B2NP (space group Pmn21), -1.5% uniaxial strain along [010]; r²SCAN0; calculated energy gap 2.20 eV
cubic Na2LiTlCl6 (space group Fm-3m); r²SCAN; mass density 3.007 g/cm3; mean nearest-neighbour distance 2.719 Å; lattice parameter a 10.12 Å; mean Na-site bond distance (CN = 12) 3.580 Å
Ga4PAs3 (space group P-4m2), on the lattice of Al4PAs3; HSE06; calculated direct band gap 1.656 eV [measured: Ga4PAs3 (alloy, F-43m): band gap = 1.72 eV (film, photoluminescence)]
hexagonal Ti3C2Ta (space group P63/mmc); SevenNet-0 (machine-learned potential); single-crystal elastic constant C44 31.19 GPa; Poisson's ratio (Voigt–Reuss–Hill average) 0.367; polycrystalline longitudinal sound velocity 6.139 km/s; transverse wave speed cT in a polycrystalline solid 2.812 km/s; θD from the mean sound velocity 400.0 K
orthorhombic N2O (space group Pnma); HISS; calculated direct band gap 8.492 eV
monoclinic YNbO4 (space group P2/c); r²SCAN+D3(BJ); electron effective mass 1.98 m₀
SrPtSb (space group P-6m2); HSE06; electronic DOS in a window of about ±0.2 eV centered on the Fermi energy 0.460 states/eV per atom; ⟨vF⟩ 6.258 10⁵ m/s
rhombohedral BaGe2I6 (space group R-3m); rVV10; lowest Γ-point phonon frequency excluding acoustic modes (imaginary reported as negative) 14.60 1/cm
tetragonal Y4Fe4B3C (space group I4mm); PET-OMat-S (machine-learned potential) (remark: doubtful: it relaxed to a cell whose proportions differ from the given one's by over 8%); polycrystalline shear modulus in the Voigt-Reuss-Hill approximation 49.31 GPa; Young's modulus (Voigt–Reuss–Hill average) 116.5 GPa; highest Γ-point phonon frequency of the simulation cell 561.7 1/cm; energy relative to the composition-weighted average of YFeB and YFeC in their P4/nmm forms 0.968 meV/atom; Poisson's ratio (Voigt–Reuss–Hill average) 0.181; polycrystalline longitudinal sound velocity 4.820 km/s
TaIrSi (space group F-43m); PBEsol on HSE06 bands + spin-orbit coupling; directionally averaged electron mobility at 300 K 599.6 cm2/V·s; electron mobility parallel to the applied stress at 300 K 599.6 cm2/V·s; mean transverse electron mobility (⊥ to the loading axis, 300 K) 599.6 cm2/V·s; p-type carrier mobility at 300 K (orientational average) 103.1 cm2/V·s; μp (∥ stress, 300 K) 103.1 cm2/V·s; mean hole mobility transverse to the applied stress at 300 K 103.1 cm2/V·s
La4Ga3Si5 (space group Cm); r²SCAN (remark: without LO-TO splitting); highest phonon wavenumber at q = 0 (without LO–TO splitting) 392 1/cm
hexagonal Zr6PtSb2 (space group P-62m), +2.4% biaxial strain in the (11-20) plane; r²SCAN; lowest Γ-point phonon frequency excluding acoustic modes (imaginary reported as negative) 90.85 1/cm
tetragonal BaAu2In2 (space group I4/mmm); r²SCAN (remark: without LO-TO splitting); highest phonon wavenumber at q = 0 (without LO–TO splitting) 135 1/cm
tetragonal AuPd (space group I41/amd); GGA-PBEsol (remark: doubtful); ⟨vF⟩ 3.124 10⁵ m/s
tetragonal In4N2PAs (space group I-4), +1.5% biaxial strain in the (001) plane; r²SCAN (remark: without LO-TO splitting); highest phonon wavenumber at q = 0 (without LO–TO splitting) 498 1/cm
tetragonal Hg5Zn2S7 (space group I-4m2); r²SCAN; calculated direct band gap 0.349 eV
B20 CoSi (space group P213), +1.5% uniaxial strain along [111]; TPSS; calculated energy gap 0.00 eV
monoclinic Be2Hg4Te5Se (space group Cm); LDA (remark: doubtful: it includes the strain energy of another functional's geometry); energy relative to the composition-weighted average of BeHg2Te3 and BeHg2Se3 in their Cmc21 forms 1.631 meV/atom
cubic LiAgS (space group F-43m); TASK; electron effective mass 0.21 m₀
rhombohedral CsYS2 (space group R-3m); vdW-DF3-opt2; V/N 28.3 Å³ per atom
orthorhombic TiIrCu (space group Cmcm), at 7.5 GPa; GGA-PBEsol; maximum first-shell Cu–neighbour separation r_max 3.082 Å; volume strain εV -3.488 %
K2NaLiSSe (space group Pmm2), +1% biaxial strain in the (100) plane, other dimensions held; vdW-DF-C09; strain energy 0.991 meV/atom; average in-plane normal stress (+ tensile, − compressive) 0.616 GPa
orthorhombic ScMoN3 (space group Pmc21); RPA@r²SCAN; formation enthalpy -0.72 eV atom⁻¹
monoclinic Mg3Te2S (space group Cc); r²SCAN; V/N 29.6 Å³ per atom
rhombohedral B4Al3NP6 (space group R3m); HISS; V/N 13.7 Å³ per atom
tetragonal Ta2Nb2Ru (space group I4/mmm); GGA-PBEsol; ρλ perpendicular to the c-axis 7.778 10⁻¹⁶ Ω m²; ρλ product along [001] 20.99 10⁻¹⁶ Ω m²; Poisson's ratio (Voigt–Reuss–Hill average) 0.338; polycrystalline longitudinal sound velocity 5.077 km/s; transverse wave speed cT in a polycrystalline solid 2.512 km/s; θD from the mean sound velocity 328.9 K
tetragonal Sr4PBiO (space group I4mm); r²SCAN+D3(BJ); average high-frequency dielectric constant 7.167; long-wavelength refractive index n∞ averaged over polarisation directions 2.677
rhombohedral Sc2BiAs (space group R-3m); r²SCAN; V/N 23.7 Å³ per atom
trigonal PbInFeF6 (space group P3m1); r²SCAN (remark: without LO-TO splitting); highest phonon wavenumber at q = 0 (without LO–TO splitting) 511 1/cm
tetragonal VCu2Zn (space group P4/mmm); HSE06; electronic DOS in a window of about ±0.2 eV centered on the Fermi energy 0.573 states/eV per atom; ⟨vF⟩ 5.162 10⁵ m/s
monoclinic C2Cl4S2 (space group P21/c), at 3 GPa; r²SCAN+D3(BJ); lattice parameter a 6.162 Å; unit-cell parameter b 5.606 Å; c 8.712 Å; mass density 2.563 g/cm3; mean nearest-neighbour distance 1.782 Å; minimum first-shell coordination distance d_min of S 1.815 Å
tetragonal SrYNO (space group P4/mmm); MACE-MPA-0 (machine-learned potential); formation enthalpy -2.14 eV atom⁻¹